{"formula": "Co2Mo3Si3", "sg": "Cmcm, orthorhombic", "xc": "SevenNet-l3i5 (machine-learned potential)", "cell volume per atom [Å³ per atom]": 13.1}
{"formula": "calcite-type InBO3", "sg": "R-3c", "xc": "revTPSS", "cell volume per atom [Å³ per atom]": 10.7, "observed": "volume 10.36 Å³/atom (296 K, diffraction)"}
{"formula": "SnGe2O6", "sg": "C2, monoclinic", "xc": "rigid-ion Morse (force field)", "cell volume per atom [Å³ per atom]": 18.2}
{"formula": "FeCo", "sg": "R-3m, rhombohedral", "xc": "MEAM (force field)", "cell volume per atom [Å³ per atom]": 11.6, "observed": "FeCo (Pm-3m): volume 11.66 Å³/atom (diffraction)"}
{"formula": "Fe2TaSc", "sg": "Fm-3m, cubic", "xc": "GGA-PBEsol", "cell volume per atom [Å³ per atom]": 13.9}
{"formula": "Mo3W", "sg": "Cmme, orthorhombic", "xc": "PET-OMat-S (machine-learned potential)", "cell volume per atom [Å³ per atom]": 15.9}
{"formula": "PbTlI3", "sg": "Cmcm, orthorhombic", "xc": "AM05", "cell volume per atom [Å³ per atom]": 41.5, "observed": "volume 40.81 Å³/atom (diffraction)"}
{"formula": "Ga3In5Te2Se2S4", "sg": "P3m1, trigonal", "xc": "PET-OMAD-S+D3(BJ) (machine-learned potential)", "cell volume per atom [Å³ per atom]": 25.4}
{"formula": "Nb3HfO8", "sg": "C222, orthorhombic", "xc": "GGA-PBE", "cell volume per atom [Å³ per atom]": 13.6}
{"formula": "cubic ZnS", "xc": "PET-OMat-S+D3(BJ) (machine-learned potential)", "cell volume per atom [Å³ per atom]": 19.5, "observed": "volume 19.84 Å³/atom (diffraction)"}
{"formula": "AuCa2N", "sg": "Cmcm, orthorhombic", "xc": "r²SCAN", "cell volume per atom [Å³ per atom]": 19.8, "observed": "volume 19.89 Å³/atom (diffraction)"}
{"formula": "Pb4SeS3", "sg": "Pm-3m, cubic", "xc": "GGA-PBEsol", "cell volume per atom [Å³ per atom]": 26.5}